Simulation summary

Formula  Symmetry  Method  Result  lab value
Rb3PdO2  P4_12_12, No. 92  HSE06  calculated lowest direct bandgap 1.79 eV  -
InAsS4  P2/m, No. 10  HSE06  calculated lowest direct bandgap 0.65 eV  -
Ca2HgCdS4  I-42m, No. 121  HSE06  calculated lowest direct bandgap 2.66 eV; mass per unit volume 3.82 g/cm3; ΔE vs. competing phases 164 meV per atom  -
LiGe3SbTe5  R3m, No. 160  HSE06  calculated lowest direct bandgap 1.07 eV  -
Li2Ta4O11  R-3c  HSE06  calculated lowest direct bandgap 5.20 eV  -
CuAlSeS  Cc  HSE06  calculated lowest direct bandgap 2.68 eV; mass per unit volume 4.14 g/cm3; ΔE vs. competing phases 6 meV per atom  -
SrHfP2  I-42d  HSE06  calculated lowest direct bandgap 2.06 eV; calculated E_g (with SOC) 1.71 eV  -
AlSiCN  P3m1, No. 156  HSE06  calculated lowest direct bandgap 5.41 eV; mass per unit volume 3.25 g/cm3; ΔE vs. competing phases 35 meV per atom  -
perovskite lanthanum scandate  -  HSE06  calculated lowest direct bandgap 5.86 eV  band gap = 6.0 eV (onset of optical conductivity)
K2CuP  Cmcm, No. 63  HSE06  calculated lowest direct bandgap 2.01 eV; mass per unit volume 2.69 g/cm3; ΔE vs. competing phases -26 meV per atom  -
half-Heusler ZrIrAs  -  HSE06  calculated lowest direct bandgap 1.06 eV  -
In2GeS  I-42d, No. 122  HSEsol  calculated lowest direct bandgap 0.68 eV; mass per unit volume 5.16 g/cm3; ΔE vs. competing phases 45 meV per atom  -
ordered Mg0.8Cd0.2Te  P3m1, No. 156  HSEsol  calculated lowest direct bandgap 2.42 eV; calculated E_g (with SOC) 2.13 eV; mass per unit volume 4.23 g/cm3; ΔE vs. competing phases 1 meV per atom  -
tetragonal perovskite BTO  -  HSE06  calculated lowest direct bandgap 3.69 eV  smallest direct gap = 3.05 eV (tetragonal, single crystal, 298 K, from k^2 extrapolation, optical absorption edge)
CaUO2(SeO3)2  P-1, No. 2  HSE06+D3  calculated lowest direct bandgap 3.82 eV; mass per unit volume 5.25 g/cm3; ΔE vs. competing phases -16 meV per atom  -
CaBi2Ta2O9  Cmc21  HSE06  calculated lowest direct bandgap 4.30 eV  -
Lu2Mo3O12  Pbcn  HSE06  calculated lowest direct bandgap 5.66 eV; calculated E_g (with SOC) 5.60 eV; mass per unit volume 4.00 g/cm3; ΔE vs. competing phases -57 meV per atom  -
CaGe(PO4)2  C2/c, No. 15  HSE06  calculated lowest direct bandgap 6.67 eV  -
Sr3As4  Fdd2  HSE06  calculated lowest direct bandgap 1.45 eV; calculated E_g (with SOC) 1.16 eV; mass per unit volume 4.64 g/cm3; ΔE vs. competing phases -5 meV per atom  -
La(CN2)F  Cmcm, No. 63  HSE06  calculated lowest direct bandgap 3.89 eV  -
Zn3SeS2  Cc  HSE06  calculated lowest direct bandgap 3.04 eV  -
ZnFeCrO4 spinel  Imma, No. 74  HSE06  calculated lowest direct bandgap 2.64 eV  -
crednerite CuMnO2  -  HSE06  calculated lowest direct bandgap 2.50 eV  -
YCr(BO3)2  R-3, No. 148  r2SCAN+U  calculated lowest direct bandgap 3.51 eV  -
CsO3 (cesium ozonide)  P2_1/c, No. 14  HSE06  calculated lowest direct bandgap 3.38 eV; calculated E_g (with SOC) 3.28 eV; mass per unit volume 3.45 g/cm3; ΔE vs. competing phases 78 meV per atom  -
MgSb2O6 (magnesium antimonate)  P4_2/mnm, No. 136  r2SCANh  calculated lowest direct bandgap 3.16 eV; calculated E_g (with SOC) 3.17 eV; mass per unit volume 6.05 g/cm3; ΔE vs. competing phases -142 meV per atom  optical gap = 4.05 eV (the middle of three measurements from 3.86 to 4.3 eV, at an unstated temperature), optical gap = 4.3 eV (powder, optical), density = 5.7 g/cm³ (bystromite, natural mineral)
K2MnCr2S6  C2/m, No. 12  HSE06  calculated lowest direct bandgap 1.40 eV  -
Ba3SrNb2O9  P63/m  HSE06  calculated lowest direct bandgap 5.19 eV  -
Ti2ON2  P1, No. 1  HSE06  calculated lowest direct bandgap 2.14 eV; mass per unit volume 4.48 g/cm3; ΔE vs. competing phases 69 meV per atom  -
CdInSbTe  R3m, No. 160  HSE06  calculated lowest direct bandgap 0.81 eV  -
Zn2Ge2AsP3  C2, No. 5  HSE06  calculated lowest direct bandgap 1.94 eV  -
CuPdSbS3  P2_12_12_1, No. 19  HSE06  calculated lowest direct bandgap 1.34 eV  -